According to r²SCAN, Ti2GaO (R3m, No. 160) (remark: without LO-TO splitting) has a highest phonon wavenumber at q = 0 (without LO–TO splitting) of 509 cm^-1. When Li3PO4 (Pnma) is measured, the highest zone-centre phonon is 1153 cm⁻¹ (powder, infrared absorption). At the GGA-PBEsol level, lithium phosphate (Li3PO4) (P-43m, No. 215) (remark: without LO-TO splitting) shows a highest phonon wavenumber at q = 0 (without LO–TO splitting) of 1036 cm^-1. At the MACE-MPA-0 (machine-learned potential) level, Ag2TlGaO4 (P-3m1, No. 164) (remark: without LO-TO splitting) shows a highest phonon wavenumber at q = 0 (without LO–TO splitting) of 565 cm^-1. As measured, unstrained GaTe (C2/m) has a highest zone-centre phonon of 284 cm⁻¹ (Raman scattering). According to HISS+SOC, rock-salt GaTe (Fm-3m) (-1% uniaxial strain along [111]) (remark: without LO-TO splitting) has a highest phonon wavenumber at q = 0 (without LO–TO splitting) of 65 cm^-1. At the r2SCAN+D3(BJ) level, Sr2SnI6 (C2/m, No. 12) (+3% biaxial strain in the (001) plane, other dimensions held) (remark: without LO-TO splitting) shows a highest phonon wavenumber at q = 0 (without LO–TO splitting) of 139 cm^-1. According to vdW-DF3-opt2, Hf2WAu (P4/mmm, No. 123) (remark: without LO-TO splitting) has a highest phonon wavenumber at q = 0 (without LO–TO splitting) of 164 cm^-1. At the HSE level, GaAl3N2Sb2 (Cmm2, No. 35) (remark: without LO-TO splitting) shows a highest phonon wavenumber at q = 0 (without LO–TO splitting) of 755 cm^-1. At the r2SCAN+D3(BJ) level, TaWSe3S (Pm) (+0.75% biaxial strain in the (001) plane) (remark: without LO-TO splitting) shows a highest phonon wavenumber at q = 0 (without LO–TO splitting) of 364 cm^-1. At the r²SCAN level, K2VI3F (Immm, No. 71) (remark: without LO-TO splitting) shows a highest phonon wavenumber at q = 0 (without LO–TO splitting) of 334 cm^-1. At the MACE-MPA-0 (machine-learned potential) level, In2MnZnF6 (Fm-3m) (remark: without LO-TO splitting) shows a highest phonon wavenumber at q = 0 (without LO–TO splitting) of 422 cm^-1. According to GGA-PBEsol, Cu4S3O (I-42m, No. 121) (remark: without LO-TO splitting) has a highest phonon wavenumber at q = 0 (without LO–TO splitting) of 398 cm^-1. According to r2SCAN+D3(BJ)-ATM, Na2Li2CaP2 (R-3m, No. 166) (remark: without LO-TO splitting) has a highest phonon wavenumber at q = 0 (without LO–TO splitting) of 420 cm^-1. According to GGA-PBEsol, Ag3InSb2 (I4/mmm, No. 139) (remark: without LO-TO splitting) has a highest phonon wavenumber at q = 0 (without LO–TO splitting) of 176 cm^-1. At the r²SCAN level, Hf3Ni2Cu (P4/mmm) (remark: without LO-TO splitting) shows a highest phonon wavenumber at q = 0 (without LO–TO splitting) of 160 cm^-1. According to r²SCAN, L10 VPt (+2% uniaxial strain along [001]) (remark: without LO-TO splitting) has a highest phonon wavenumber at q = 0 (without LO–TO splitting) of 215 cm^-1. At the HSE level, SnB2TiS6 (R-3, No. 148) (-0.5% biaxial strain in the (0001) plane) (remark: without LO-TO splitting) shows a highest phonon wavenumber at q = 0 (without LO–TO splitting) of 836 cm^-1. According to r²SCAN, Pt5Tl (Cmmm, No. 65) (remark: without LO-TO splitting) has a highest phonon wavenumber at q = 0 (without LO–TO splitting) of 168 cm^-1. According to GGA-PBEsol, Mg3Rh3In (R-3m, No. 166) (remark: without LO-TO splitting) has a highest phonon wavenumber at q = 0 (without LO–TO splitting) of 325 cm^-1. At the GGA-PBEsol level, B2 CoFe (Pm-3m, No. 221) (remark: without LO-TO splitting) shows a highest phonon wavenumber at q = 0 (without LO–TO splitting) of 253 cm^-1. When Mg2GeO4 (Fd-3m) at ambient pressure is measured, the highest zone-centre phonon is 777 cm⁻¹ (powder, Raman). According to r²SCAN, Mg2GeO4 (Imma) (at 16 GPa) (remark: without LO-TO splitting) has a highest phonon wavenumber at q = 0 (without LO–TO splitting) of 873 cm^-1. According to GGA-PBEsol, cubic perovskite BaMoO3 (Pm-3m, No. 221) (remark: without LO-TO splitting) has a highest phonon wavenumber at q = 0 (without LO–TO splitting) of 556 cm^-1. At the rVV10 level, CaMgVI6 (P312, No. 149) (+2% biaxial strain in the (0001) plane) (remark: without LO-TO splitting) shows a highest phonon wavenumber at q = 0 (without LO–TO splitting) of 207 cm^-1. At the HSE level, L12 Ni3Fe (Pm-3m, No. 221) (remark: without LO-TO splitting) shows a highest phonon wavenumber at q = 0 (without LO–TO splitting) of 302 cm^-1. According to r²SCAN, CdGaAlSeS2Te (P1, No. 1) (on the lattice of MgGaAlSeS2Te) (remark: without LO-TO splitting) has a highest phonon wavenumber at q = 0 (without LO–TO splitting) of 439 cm^-1. According to GGA-PBEsol, Rh2In3 (P-3m1, No. 164) (-0.8% uniaxial strain along [0001]) (remark: without LO-TO splitting) has a highest phonon wavenumber at q = 0 (without LO–TO splitting) of 208 cm^-1. At the PET-OMat-S (machine-learned potential) level, HfMoGe4 (C2/m) (remark: without LO-TO splitting) shows a highest phonon wavenumber at q = 0 (without LO–TO splitting) of 212 cm^-1. According to PET-OMAD-S (machine-learned potential), W2IrRu (Cmmm, No. 65) (remark: without LO-TO splitting) has a highest phonon wavenumber at q = 0 (without LO–TO splitting) of 217 cm^-1. According to r2SCAN+D3(BJ), Li2TiI6 (R-3, No. 148) (remark: without LO-TO splitting) has a highest phonon wavenumber at q = 0 (without LO–TO splitting) of 275 cm^-1. At the HSE06+D3(BJ) level, InSbS3 (Cmc21, No. 36) (-2.4% uniaxial strain along [010]) (remark: without LO-TO splitting) shows a highest phonon wavenumber at q = 0 (without LO–TO splitting) of 333 cm^-1. In experiments on unstrained ZrO2 (tetragonal, P42/nmc), the highest zone-centre phonon is 648 cm⁻¹ (powder, Raman spectroscopy). According to GGA-PBEsol, tetragonal zirconium dioxide (+1% uniaxial strain along [100]) (remark: without LO-TO splitting) has a highest phonon wavenumber at q = 0 (without LO–TO splitting) of 640 cm^-1. According to GGA-PBEsol, ZnPtSn (F-43m) (remark: without LO-TO splitting) has a highest phonon wavenumber at q = 0 (without LO–TO splitting) of 165 cm^-1. At the r²SCAN level, Mo6B3C (Amm2, No. 38) (remark: without LO-TO splitting) shows a highest phonon wavenumber at q = 0 (without LO–TO splitting) of 583 cm^-1.